First-principles data

Calculations on CHfSiW [#160] (at 10 GPa) with r²SCAN yield a volume of 13.6 Å³ per atom.

Calculations on C₂₈H₃₀O₂S₂ [#2] (at 2 GPa) with r2SCAN+D3(BJ) yield a volume of 8.2 Å³ per atom. Measurements on C28H30O2S2 (P-1) at ambient pressure find a volume of 9.95 Å³/atom (293 K, diffraction).

With r²SCAN, we obtain for Mo₂N₂SiTi [#99] a volume of 12.1 Å³ per atom.

With MACE-MPA-0 (machine-learned potential), we obtain for AuNi₃Sn₂ [#191] (P6/mmm order with 33% unlike pairs) a volume of 16.9 Å³ per atom.

With vdW-DF2, we obtain for HfNi₂Si₂ [#139] (+1.5% uniaxial strain along [100]) a volume of 14.5 Å³ per atom.

With LDA, we obtain for Co₂GaZr Heusler alloy (+1% biaxial strain in the (001) plane) a volume of 13.1 Å³ per atom.

With rev-vdW-DF2, we obtain for HfSe₈TiZr₂ [#5] a volume of 24.2 Å³ per atom.

Calculations on MoReS₆Ti [#8] (+2.4% uniaxial strain along [100]) with rev-vdW-DF2 yield a volume of 18.0 Å³ per atom.

Calculations on S₄Se₄TaW₃ [#44] (-1.6% biaxial strain in the (010) plane) with r2SCAN+D3(BJ) yield a volume of 19.1 Å³ per atom.

With MS2, we obtain for Ge₃Pb [#115] a volume of 26.7 Å³ per atom.

Calculations on GeS₇Sb₄ [#164] with LDA yield a volume of 22.0 Å³ per atom.

Calculations on Au₈Pd₃ [#12] with EAM (force field) yield a volume of 16.3 Å³ per atom.

With MACE-MPA-0 (machine-learned potential), we obtain for CsFeSb [P4/nmm] (at 2 GPa) a volume of 28.7 Å³ per atom.

Calculations on GePb₄Sn [#164] (at 3 GPa) with PET-OMAD-S (machine-learned potential) yield a volume of 34.1 Å³ per atom.

With HSE06, we obtain for AgIn₅La [#123] (-0.75% biaxial strain in the (001) plane) a volume of 25.8 Å³ per atom.

Calculations on L12 Ni₃Pt (spins ferromagnetic) with GGA-PBEsol yield a volume of 11.7 Å³ per atom.